Computed values

Mg2HgZnS4 (I-42m, tetragonal) by HSEsol -> computed widest gap near the Fermi level 2.732 eV, computed gap between filled and empty levels 2.732 eV
NaSrRhF6 (P312, trigonal), La substituting for Sr (La_Sr), La doping level: 16.7% by DFT-HSE06 -> computed widest gap near the Fermi level 3.836 eV, computed gap between filled and empty levels 0.000 eV, net spin moment of the cell 1 μB, largest spin moment on one atom 0.131 μB
Si7C (I-42m, tetragonal) by DFT-HSE06 -> computed widest gap near the Fermi level 0.983 eV, computed gap between filled and empty levels 0.983 eV
Tl2HgSnSe4 (I-42m, tetragonal), Te substituting for Se (Te_Se), Te doping level: 25% by DFT-HSE06 -> computed widest gap near the Fermi level 1.192 eV, computed gap between filled and empty levels 1.192 eV; vs experiment: undoped Tl2HgSnSe4 (I-42m): band gap 1.26 eV
BaV2P4O14 (P-1) by DFT-HSE06 (remark: doubtful) -> computed widest gap near the Fermi level 3.199 eV
Ni2Mo3O8 (P63mc, hexagonal), Ga substituting for Ni (Ga_Ni) (4-fold site), 1 out of 4 by DFT-PBEsol (remark: doubtful) -> computed widest gap near the Fermi level 0.322 eV; vs experiment: undoped Ni2Mo3O8 (polar hexagonal A2Mo3O8 (kamiokite type), P63mc): band gap 1.7 eV (single crystal, optical transmittance)
MgAuCuO4 (Imma, orthorhombic), Na substituting for Mg (Na_Mg), 1 out of 4 by DFT-HSE06 -> computed widest gap near the Fermi level 1.810 eV, computed gap between filled and empty levels 0.000 eV
SnSiGe2 (Pm, monoclinic), neutral Ge on the Si site (Ge_Si) (next to 4 Ge), 32 atoms per supercell by HISS -> computed widest gap near the Fermi level 0.282 eV, computed gap between filled and empty levels 0.282 eV
Mg3Sn2ZnO6 (Pm, monoclinic), neutral O monovacancy (V_O) (next to 4 Mg), 24 atoms per supercell by DFT (LDA) -> computed widest gap near the Fermi level 0.866 eV, computed gap between filled and empty levels 0.866 eV
alpha-BaZrP2O8 (C2/m, monoclinic) by HISS -> computed widest gap near the Fermi level 7.155 eV, computed gap between filled and empty levels 7.155 eV
In2GaAs2Sb (Pmm2, orthorhombic), Al substituting for Ga (Al_Ga) (next to 4 As), 1 out of 4 by DFT-HSE06 -> computed widest gap near the Fermi level 0.319 eV, computed gap between filled and empty levels 0.319 eV
In6P2As3Sb (P-4m2), Te substituting for Sb, 1 in 4 by DFT-HSE06 -> computed widest gap near the Fermi level 0.373 eV, computed gap between filled and empty levels 0.000 eV